Calculated properties

| formula | space group | case | functional | remark | highest phonon wavenumber at q = 0 (without LO–TO splitting) [cm-1] | measured |
|---|---|---|---|---|---|---|
| tetragonal Ca2Sc2O5 | P4/mmm, no. 123 | - | DFT-PBEsol | without LO-TO splitting | 786 | - |
| Zr3Pt | Pm-3n | - | DFT-PBEsol | without LO-TO splitting | 245 | - |
| cubic TaRuRhGa | F-43m, no. 216 | in the ZrRuRhGa lattice | PET-OMat-S (machine-learned potential) | without LO-TO splitting | 162 | - |
| beta-germanium nitride | P6_3/m, no. 176 | at a pressure of 5 GPa | r2SCAN+D3(BJ)-ATM | without LO-TO splitting | 950 | Ge3N4 (Fd-3m) at ambient pressure: highest zone-centre phonon 856 cm⁻¹ (powder, Raman spectroscopy) |
| tetragonal CuAlSnS4 | I-4, no. 82 | - | SevenNet-l3i5 (machine-learned potential) | without LO-TO splitting | 420 | - |
| Nb6MoSn | Pm-3 | - | PET-MAD-S 1.6 (machine-learned potential) | without LO-TO splitting | 243 | - |
| tetragonal SrGaTlS4 | P4/nbm, no. 125 | - | DFT-r2SCAN | without LO-TO splitting | 355 | - |
| tetragonal Hf2NbSb | P4/mmm, no. 123 | - | DFT-PBEsol | without LO-TO splitting | 204 | - |